First-principles data

We ran r2SCAN+rVV10 on InHgCsI4 (P21/m) and found that its calculated least direct gap is 2.40 eV and its calculated band gap with spin-orbit coupling is 2.26 eV.
We ran r2SCAN+U on V3WP6O24 (P1) and found that its calculated least direct gap is 1.12 eV and its calculated band gap with spin-orbit coupling is 1.11 eV.
When WTe2 (1T' monolayer, Pmn21) is measured, the band gap is 0.06 eV (monolayer, film, doped, ARPES). When WTe2 (P-6m2) is calculated with HSE06 hybrid DFT, the calculated least direct gap is 1.39 eV, the calculated band gap with spin-orbit coupling is 0.97 eV and the calculated least direct gap with spin-orbit coupling is 1.03 eV.
We ran HSE06 hybrid DFT on BaP3 (C2/m) and found that its calculated least direct gap is 1.29 eV and its calculated band gap with spin-orbit coupling is 1.17 eV.